Task: estimate the hybrid DFT (HSE06) result for KNaLiAs (R3m) (at the lattice parameters of KNaLiP).
Answer: calculated band gap 0.5 eV

Q: What does OFR2 give for BaLaSc2O6 (Fm-3m)?
A: The calculated band gap is 0.0 eV.

Task: estimate the HISS result for Sr2ZrAlO6 (Fm-3m) (at the lattice parameters of Sr2TiAlO6).
Answer: calculated band gap 0.0 eV

Q: What does r2SCANh give for MgP4 (magnesium tetraphosphide) (P21/c)?
A: The calculated band gap is 1.2 eV.

Q: What does r2SCAN-L give for InYSn2 (P4/mmm)?
A: The calculated band gap is 0.0 eV.

Task: estimate the SG4 result for Pb3ZnSnTe5 (R3m).
Answer: calculated band gap 0.0 eV

Q: What does HISS give for VSn2S5Se (P3m1) (on the lattice of ZrSn2S5Se)?
A: The calculated band gap is 0.0 eV.

Q: What does DSH give for K2NbAsO6 (Fm-3m)?
A: The calculated band gap is 4.3 eV.

Task: estimate the hybrid DFT (HSE06) result for inverse perovskite Sc3InN (-3% uniaxial strain parallel to [111]).
Answer: calculated band gap 0.0 eV

Task: estimate the BLYP result for ZnPt2In (Pmm2) (on the lattice of MgPt2In).
Answer: calculated band gap 0.0 eV

Task: estimate the GLLB-SC result for HfSeH2 (R3m) (on the lattice of HfSH2).
Answer: calculated band gap 1.2 eV

Q: What does DFT (PBEsol) give for Ba2LaSbO6 (R-3)?
A: The calculated band gap is 4.1 eV.

Task: estimate the GLLB-SC result for In4S2Te3Se (P1) (biaxial ε∥ = -2%, (010) plane).
Answer: calculated band gap 1.9 eV

Task: estimate the SG4 result for Ba2MgCu (R3m) (at the lattice parameters of Ba2MgPd).
Answer: calculated band gap 0.0 eV

Q: What does optPBE-vdW give for θ-manganese mononitride (I4/mmm) ((001) plane strained biaxially by +2.4%, remaining dimensions unchanged)?
A: The calculated band gap is 0.0 eV.

Task: estimate the M05-2X result for In4AlP5 (Imm2).
Answer: calculated band gap 3.7 eV
In experiments on Al0.2In0.8P (P63mc), the band gap is 1.8 eV (nanostructure, 300 K, broad cathodoluminescence peak assigned to the shell).

Q: What does v2-sregTM give for MgHg2O3 (Pmm2) (remark: doubtful: the gap is so narrow that the bands may be crossed or inverted)?
A: The calculated band gap is 0.0 eV.

Q: What does DFT (LDA) give for KB3S5 (P1) (+2.4% uniaxial strain parallel to [010])?
A: The calculated band gap is 2.5 eV.

Q: What does DFT (PBEsol) give for Sn4Ge3Pb3 (R3m)?
A: The calculated band gap is 0.0 eV.

Q: What does r2SCAN+SOC give for HfZr2In9 (Fmmm)?
A: The calculated band gap is 0.0 eV.

Task: estimate the LDA (VWN) result for Nb4N5 (I4/m) (biaxial ε∥ = +1.6%, (001) plane).
Answer: calculated band gap 0.0 eV

Task: estimate the hybrid DFT (HSE06) result for Cd4S3Se (P3m1).
Answer: calculated band gap 1.7 eV

Task: estimate the DFT (r2SCAN) result for BaMgTe2 (Cm).
Answer: calculated band gap 1.8 eV

Q: What does r2SCAN+rVV10 give for Y3NiAg2 (C2/m)?
A: The calculated band gap is 0.0 eV.